Calculated properties

Be₃ZnO₄ in I-42m, Al_Be center (site 1 of 2), under +0.5% of biaxial strain in the (001) plane, 1 in 15
functional: DFT (PBEsol)
calculated largest spacing between adjacent energy levels near the Fermi level: 3.941 eV
calculated HOMO-LUMO gap: 0.000 eV

ordered Hf₀.₂₅Zr₀.₇₅O₂ in Pmm2, neutral V_Zr center (site 2 of 2), 24-atom cell
functional: HSE06@PBE
calculated largest spacing between adjacent energy levels near the Fermi level: 5.207 eV
calculated HOMO-LUMO gap: 5.207 eV

ordered Ga₀.₇₅Al₀.₂₅As in P3m1, neutral Ga_Al center, 32-atom cell
functional: r²SCAN0
calculated largest spacing between adjacent energy levels near the Fermi level: 2.363 eV
calculated HOMO-LUMO gap: 2.363 eV
expt.: Ga0.75Al0.25As (alloy, F-43m): band gap = 1.81 eV (film, 300 K, direct, reflectivity)

Li3GaAl2O6 in C2/m, Hg substituting for Al, 1 in 6
functional: DFT (PBEsol)
calculated largest spacing between adjacent energy levels near the Fermi level: 2.872 eV
calculated HOMO-LUMO gap: 0.129 eV

GeBi₂Te₄, neutral V_Ge center in a sheet, under +1% of biaxial strain in its plane, 28-atom cell
functional: PW91
calculated largest spacing between adjacent energy levels near the Fermi level: 0.935 eV
calculated HOMO-LUMO gap: 0.000 eV

AlInGa₄As₆ in Cm
functional: r2SCAN meta-GGA
calculated largest spacing between adjacent energy levels near the Fermi level: 0.997 eV
calculated HOMO-LUMO gap: 0.997 eV

W3MoO12 in Cm
functional: HSE06 hybrid DFT
remark: doubtful: the cell's symmetry or starting geometry may have kept it from a lower structure
calculated largest spacing between adjacent energy levels near the Fermi level: 2.348 eV
calculated HOMO-LUMO gap: 2.348 eV

PtAs₂ in Pa-3, Ir_Pt center, 1 in 8
functional: WC
calculated largest spacing between adjacent energy levels near the Fermi level: 0.202 eV
calculated HOMO-LUMO gap: 0.000 eV
expt.: undoped PtAs2 (Pa-3): band gap = 0.5 eV

ordered Ge₀.₃₇₅Si₀.₆₂₅ in Cm
functional: DFT (PBEsol)
calculated largest spacing between adjacent energy levels near the Fermi level: 0.391 eV
calculated HOMO-LUMO gap: 0.391 eV

m-ZrO₂, Y_Zr center, 1 in 8
functional: DFT-LDA
calculated largest spacing between adjacent energy levels near the Fermi level: 3.683 eV
calculated HOMO-LUMO gap: 0.000 eV
expt.: undoped ZrO2 (monoclinic, P21/c): band gap = 5.83 eV (direct)

K₃Ta₂NbO₉ in P4/mmm
functional: HSE06 hybrid DFT
calculated largest spacing between adjacent energy levels near the Fermi level: 2.910 eV
calculated HOMO-LUMO gap: 2.910 eV

columbite TiO₂, Pd_Ti center, 1 in 8
functional: HSE06 hybrid DFT
calculated largest spacing between adjacent energy levels near the Fermi level: 2.706 eV
calculated HOMO-LUMO gap: 2.706 eV
expt.: TiO2 (Pbcn): band gap = 3.18 eV (powder, nanostructure, valence-loss EELS and UV-VIS diffuse reflectance)

Bi₂Se₃O₁₀ in C2/c, neutral V_Se center (4-fold site), 30-atom cell
functional: DFT (PBE)
calculated largest spacing between adjacent energy levels near the Fermi level: 0.917 eV
calculated HOMO-LUMO gap: 0.917 eV

Ta₃VO₁₀ in Pm
functional: PBEsol0
calculated largest spacing between adjacent energy levels near the Fermi level: 3.596 eV
calculated HOMO-LUMO gap: 3.596 eV

HgCdSeTe in R3m
functional: r²SCAN0
calculated largest spacing between adjacent energy levels near the Fermi level: 1.333 eV
calculated HOMO-LUMO gap: 1.333 eV

rhombohedral alite (Ca₃SiO₅), Cu_Ca center (site 3 of 3), 1 in 9
functional: r²SCAN+D3(BJ)
calculated largest spacing between adjacent energy levels near the Fermi level: 2.098 eV
calculated HOMO-LUMO gap: 1.030 eV

GaAl5N6 in Cm
functional: HSE06@PBE
calculated largest spacing between adjacent energy levels near the Fermi level: 4.878 eV
calculated HOMO-LUMO gap: 4.878 eV

BaSrTiSnO₆ in I-4, Ni_Ti center, 1 in 4
functional: PW91
calculated largest spacing between adjacent energy levels near the Fermi level: 1.978 eV
calculated HOMO-LUMO gap: 0.781 eV

ordered In₀.₅Ga₀.₅N in R3m, Cd_In center, 25% Cd
functional: r2SCAN meta-GGA
calculated largest spacing between adjacent energy levels near the Fermi level: 0.470 eV
calculated HOMO-LUMO gap: 0.000 eV
expt.: In0.5Ga0.5N (alloy, wurtzite, P63mc): band gap = 1.75 eV (film, 295 K, optical absorption)

beta-Si₃N₄
functional: HSE03
calculated largest spacing between adjacent energy levels near the Fermi level: 5.561 eV
calculated HOMO-LUMO gap: 5.561 eV
expt.: Si3N4 (cubic spinel, Fd-3m): band gap = 4.8 eV (powder, soft X-ray absorption and emission spectroscopy)

ordered Si₀.₅Ge₀.₅O₂ in Cmmm
functional: HSE06@PBE
calculated largest spacing between adjacent energy levels near the Fermi level: 4.532 eV
calculated HOMO-LUMO gap: 4.532 eV

GeSb2SeTe3 in R3m, under -1.5% of biaxial strain in the (0001) plane (on the ordered crystal's own axes)
functional: HSE06 hybrid DFT
calculated largest spacing between adjacent energy levels near the Fermi level: 0.207 eV
calculated HOMO-LUMO gap: 0.207 eV

ordered YTa₀.₅Nb₀.₅O₄ in C2, Ca_Y center (site 1 of 2), 1 in 4
functional: HSE06 hybrid DFT
calculated largest spacing between adjacent energy levels near the Fermi level: 4.632 eV
calculated HOMO-LUMO gap: 0.000 eV
total spin moment ms of the cell: 0.992 μ_B
max. atomic spin moment ms: 0.174 μ_B

ordered ZnS₀.₅Se₀.₅ in C222, neutral V_Se center, under +0.75% of biaxial strain in the (110) plane ({100} on the underlying cubic axes), 32-atom cell
functional: HSE06@PBE
calculated largest spacing between adjacent energy levels near the Fermi level: 2.286 eV
calculated HOMO-LUMO gap: 2.286 eV

GaAl₂N₃ in P3m1
functional: revPBE
calculated largest spacing between adjacent energy levels near the Fermi level: 3.101 eV
calculated HOMO-LUMO gap: 3.101 eV
expt.: GaAl2N3 (alloy, P63mc): band gap = 4.87 eV (film, optical transmittance and reflectance)

tarbuttite (HZn₂PO₅)
functional: HSE03
calculated largest spacing between adjacent energy levels near the Fermi level: 5.112 eV
calculated HOMO-LUMO gap: 5.112 eV

ordered MoSe₁.₅Te₀.₅ in P3m1, neutral V_Te center, 24-atom cell
functional: HSE06 hybrid DFT
calculated largest spacing between adjacent energy levels near the Fermi level: 0.805 eV
calculated HOMO-LUMO gap: 0.805 eV
expt.: MoSe1.5Te0.5 (alloy, P63/mmc): optical gap = 1.42 eV (1 layer, photoluminescence peak)

ordered GaSe₀.₇₅S₀.₂₅ in P3m1, Si_Ga center (site 1 of 4), 1 in 16
functional: PBE+D3(BJ)
calculated largest spacing between adjacent energy levels near the Fermi level: 0.785 eV
calculated HOMO-LUMO gap: 0.000 eV

ZnSiH₆ in Imma
functional: DFT (PBE)
calculated largest spacing between adjacent energy levels near the Fermi level: 1.341 eV
calculated HOMO-LUMO gap: 1.341 eV

In2GaAlO6 in R3, Si substituting for Ga, 1 in 4
functional: DFT (PBE)
calculated largest spacing between adjacent energy levels near the Fermi level: 1.902 eV
calculated HOMO-LUMO gap: 0.000 eV

ordered Ba₀.₅Sr₀.₅Sb₂O₆ in P2/m, neutral V_Sb center (site 2 of 2), 36-atom cell
functional: DFT (PBE)
calculated largest spacing between adjacent energy levels near the Fermi level: 1.688 eV
calculated HOMO-LUMO gap: 0.304 eV

orthorhombic BaCl₂ in Pnma
functional: WC
calculated largest spacing between adjacent energy levels near the Fermi level: 5.136 eV
calculated HOMO-LUMO gap: 5.136 eV